{"formula": "CeNiAs", "sg": "P6_3/mmc", "xc": "DFT (r2SCAN)", "maximum local spin moment [Bohr magnetons]": 0.808}
{"formula": "GdYGe2", "sg": "Amm2", "case": "(010) face, 4.3 Å film", "xc": "DFT (r2SCAN)", "maximum local spin moment [Bohr magnetons]": 7.277}
{"formula": "InGaCuO4", "sg": "R3m", "xc": "DFT (r2SCAN)", "maximum local spin moment [Bohr magnetons]": 0.670}
{"formula": "ilmenite-type MnNiO3", "sg": "R-3", "xc": "RPBE", "maximum local spin moment [Bohr magnetons]": 2.551, "observed": "ordered moment = 2.2 μB (for Mn, neutron diffraction)"}
{"formula": "chromium thiophosphate", "sg": "C2/m", "case": "2D sheet, 1 layer", "xc": "rev-vdW-DF2", "maximum local spin moment [Bohr magnetons]": 2.779}
{"formula": "ferroelectric lithium tantalate", "case": "neutral tantalum on the lithium site, 40-atom cell", "xc": "DFT (PBEsol)", "remark": "doubtful", "maximum local spin moment [Bohr magnetons]": 0.675}
{"formula": "GeSiO4", "sg": "P-42_1m", "case": "nitrogen atom occupying an oxygen lattice site (next to 2 Ge and 1 Si), 3.12% N", "xc": "DFT (PBEsol)", "remark": "doubtful", "maximum local spin moment [Bohr magnetons]": 0.518}
{"formula": "perovskite YMO", "xc": "DFT (PBEsol)", "maximum local spin moment [Bohr magnetons]": 3.234, "observed": "ordered moment = 3.1 μB (orthorhombic, for Mn, helical magnetic structure, neutron diffraction)"}
{"formula": "copper chromium disulfide", "sg": "R3m", "xc": "AM05", "maximum local spin moment [Bohr magnetons]": 2.600, "observed": "ordered moment = 2.37 μB (for Cr, by neutron diffraction)"}
{"formula": "gadolinium oxyselenide", "sg": "P-3m1", "case": "(10-11) face, 12.0 Å film", "xc": "DFT (PBEsol)", "maximum local spin moment [Bohr magnetons]": 6.782}
{"formula": "CrCl3", "case": "sheet", "xc": "DFT (r2SCAN)", "maximum local spin moment [Bohr magnetons]": 2.788}
{"formula": "M'-yttrium tantalate", "case": "fluorine atom occupying an oxygen lattice site (4-fold site), 1 in 16", "xc": "DFT (PBE)", "remark": "doubtful", "maximum local spin moment [Bohr magnetons]": 0.247}
{"formula": "orthorhombic chromium orthovanadate", "sg": "Cmcm", "xc": "PBEsol+U", "maximum local spin moment [Bohr magnetons]": 2.865, "observed": "ordered moment = 2.1 μB (CrVO4 type, for Cr, neutron diffraction)"}
{"formula": "LiTi2O4", "sg": "Imm2", "case": "molybdenum atom occupying a titanium lattice site (site 2 of 2), 1 in 10", "xc": "DFT (PBEsol)", "remark": "doubtful", "maximum local spin moment [Bohr magnetons]": 0.569}
{"formula": "SbTiO3", "sg": "R3m", "case": "(11-20) surface, 8.5 Å film", "xc": "DFT (r2SCAN)", "maximum local spin moment [Bohr magnetons]": 0.459}
{"formula": "TiVO4", "sg": "Cmmm", "case": "(010) surface, 6.6 Å film", "xc": "DFT (PBE)", "maximum local spin moment [Bohr magnetons]": 1.003}